Compound, Symmetry, System, Functional, Remark, Result, measured
trigonal Ta2WNb3C3N3, "P31m, No. 157", -, PET-OMat-S (machine-learned potential), -, VRH shear modulus G 155.8 GPa; Young's modulus (Voigt–Reuss–Hill average) 401.2 GPa; elastic tensor component C11 536.7 GPa; elastic tensor component C12 214.7 GPa; elastic tensor component C13 191.7 GPa; elastic tensor component C33 557.0 GPa, -
HfZr3CN3, Amm2, -, PET-MAD-S 1.6 (machine-learned potential), -, ΔHf -1.79 eV/atom, -
alpha-quartz silica, -, "(0001)-oriented surface, 9.1 Å thick film", HSE06@PBE, -, E_vac − E_VBM 9.76 eV, SiO2 (amorphous): ionisation energy = 9.4 eV
cubic ordered CdTe0.75S0.25, "Pm-3m, No. 221", -, PET-OMat-S (machine-learned potential), doubtful: the cell and its end members may not have kept one structure, ΔH_mix relative to CdTe (Fm-3m) and CdS (Fm-3m) 61.52 meV per atom, -
MnBi, P63/mmc, "(10-10) surface, 3.7 Å film", r²SCAN, -, total magnetic moment per atom 1.84 μ_B/atom, -
tetragonal SrBiS2F, "P4/nmm, No. 129", "two-dimensional structure, thickness 1 layer", LDA, doubtful: it includes the strain energy of another functional's geometry, ΔHf -1.91 eV/atom, -
CuRh2O4, Fd-3m, -, PW91, -, average DOS within approximately ±0.4 eV of the Fermi level 0.667 states/eV per atom; largest local spin magnetic moment μ_spin 0.000 Bohr magnetons, "CuRh2O4 (tetragonally distorted spinel, I41/amd): ordered moment = 0.56 μB (powder, for Cu, 4 K, neutron scattering)"
monoclinic Co-Pt-Ni compound CoPt2Ni3, "C2/m, No. 12", -, PET-OMat-S (machine-learned potential), without LO-TO splitting, highest phonon wavenumber at q = 0 (without LO–TO splitting) 266 1/cm, -
orthorhombic Hf2CN, "Pmmn, No. 59", "(010)-oriented surface, 9.2 Å thick film", GGA-PBE, -, average DOS within approximately ±0.2 eV of the Fermi level 0.147 states/eV per atom, -
Heusler MnAu2Al, -, -, LDA (VWN), -, average DOS within approximately ±0.2 eV of the Fermi level 0.414 states/eV per atom; mean magnitude of the group velocity on the Fermi surface 7.713 10⁵ m/s; spin polarisation near the Fermi level -25.61 %; largest local spin magnetic moment μ_spin 3.709 Bohr magnetons, -
trigonal Ag-Au-Sn compound Ag2AuSn, "P3m1, No. 156", "cadmium on the silver site (Cd_Ag) (next to 9 Ag and 3 Sn), with 12.5% cadmium", LDA, doubtful, average DOS within approximately ±0.4 eV of the Fermi level 0.332 states/eV per atom, -
WSiGe, Pmmn, "Zr substituting for W (next to 6 Ge and 4 Si), 1 in 8", GGA-PBEsol, doubtful: it includes the strain energy of another functional's geometry, ΔE_sub -0.88 eV, -
rhombohedral silver tin diselenide, "R-3m, No. 166", "(11-20)-oriented surface, 8.1 Å thick film", GGA-PBE, -, electron affinity χ 4.67 eV, -
Ge5Si, R3, "In substituting for Si (site 2 of 2), 1 in 4", RPBE, doubtful: it includes the strain energy of another functional's geometry, ΔE_sub 0.56 eV, -
orthorhombic Na2AgAuTeSe, "Pmm2, No. 25", -, r²SCAN, -, volume per atom 23.5 Å^3/atom, -
monoclinic ordered Zr0.5Ti0.5PtSi2, "Pm, No. 6", "gold on the platinum site (Au_Pt) (site 1 of 2), with 12.5% gold", r²SCAN, -, a-axis length 4.788 Å; lattice constant b 3.622 Å; lattice constant c 7.337 Å; avg. dopant–NN distance (6 neighbors) 2.738 Å; lattice volume change on a per-atom basis 1.025 %, -
trigonal PtSeTe, "P3m1, No. 156", -, GGA-PBE, -, average DOS within approximately ±0.2 eV of the Fermi level 0.374 states/eV per atom, -
trigonal titanium niobium carbide TiNbC, "P3m1, No. 156", "(11-20)-oriented surface, 4.6 Å thick film", r²SCAN, -, surface energy per unit area 2.87 J/m2, -
SnMoS2Se2, Pm, -, PBE+D3(BJ), -, average layer spacing d_avg 5.723 Å, -
monoclinic ordered PbSn0.5Si0.5Cl6, "C2, No. 5", -, PET-OMAD-S+D3(BJ) (machine-learned potential), -, highest phonon frequency at q = 0 for the cell used in the calculation 405.6 1/cm, -
tetragonal nickel thallium aluminum nitride Ni6TlAlN2, "P4/mmm, No. 123", -, PW91, -, average DOS within approximately ±0.4 eV of the Fermi level 0.551 states/eV per atom, -
orthorhombic GaB3As3Sb, "Pmm2, No. 25", "germanium on the boron site (Ge_B) (site 2 of 3), on 1 of 12 sublattice sites", GGA-PBEsol, -, a-axis length 3.682 Å; lattice constant b 3.611 Å; lattice constant c 10.41 Å; avg. dopant–NN distance (4 neighbors) 2.535 Å; lattice volume change on a per-atom basis 3.235 %, -
alpha-bismuth triborate, -, "neutral oxygen vacancy (V_O) (site 3 of 3), calculated in a cell of 30 atoms", mBJ, -, calculated widest band gap in the vicinity of the Fermi level 4.433 eV; calculated E_gap (HOMO-LUMO) 4.433 eV, undoped BiB3O6 (C2): band gap = 4.55 eV (single crystal)
orthorhombic ordered AlP0.25Sb0.5As0.25, "Pmm2, No. 25", -, PET-OMAD-S (machine-learned potential), -, "VRH shear modulus G 32.45 GPa; Young's modulus (Voigt–Reuss–Hill average) 82.69 GPa; highest phonon frequency at q = 0 for the cell used in the calculation 384.1 1/cm; ΔH_mix relative to Al4PAs3 (Pmm2) and Al4PSb3 (Pmm2) 20.23 meV per atom; isotropic Poisson ratio (VRH) 0.274; theoretical Vickers hardness (Hv, empirical model) 4.901 GPa", -